Benchmark for YbIn3 (Pm-3m)

### Lattice constant a
| source | value | notes |
|---|---|---|
| DFT (PBE) | 4.668 Å | calculated |
| vdW-DF-cx | 4.566 Å | calculated |
| DFT (r2SCAN) | 4.604 Å | calculated |
| r²SCAN0 | 4.628 Å | calculated |
| hybrid DFT (HSE06) | 4.682 Å | calculated |
| revPBE | 4.723 Å | calculated |
| DFT-LDA | 4.49 Å | calculated |
| rVV10 | 4.681 Å | calculated |
| BLYP | 4.817 Å | calculated |
| rev-vdW-DF2 | 4.613 Å | calculated |
| revPBE+D3 | 4.563 Å | calculated |
| r²SCAN+D3 | 4.569 Å | calculated |
| PBE0 | 4.67 Å | calculated |
| DFT (PBEsol) | 4.557 Å | calculated |
| lab | 4.616 Å | ordered Cu3Au type |
| lab | 4.611 Å | diffraction |

### Volume
| source | value | notes |
|---|---|---|
| revTPSS | 23.31 Å³/atom | calculated |
| vdW-DF3-opt2 | 24.37 Å³/atom | calculated |
| AM05 | 23.67 Å³/atom | calculated |
| PBE0 | 25.47 Å³/atom | calculated |
| PBE+D3 | 24.03 Å³/atom | calculated |
| rev-vdW-DF2 | 24.55 Å³/atom | calculated |
| DFT-LDA | 22.62 Å³/atom | calculated |
| DFT (PBE) | 25.43 Å³/atom | calculated |
| DFT (r2SCAN) | 24.42 Å³/atom | calculated |
| BEEF-vdW | 26.25 Å³/atom | calculated |
| r²SCAN+D4 | 24.09 Å³/atom | calculated |
| optB86b-vdW | 24.35 Å³/atom | calculated |
| DFT (PBEsol) | 23.65 Å³/atom | calculated |
| hybrid DFT (HSE06) | 25.66 Å³/atom | calculated |
| lab | 24.51 Å³/atom | diffraction |
| lab | 24.60 Å³/atom | diffraction |